Computed values

crystal & space group & system & theory & cell volume per atom [Å^3/atom] & observed \\
\hline
TiS2 & P-3m1 & -3% equibiaxial strain in (0001) & DFT-LDA & 16.5 & unstrained TiS2 (P-3m1): volume 19.14 Å³/atom (diffraction) \\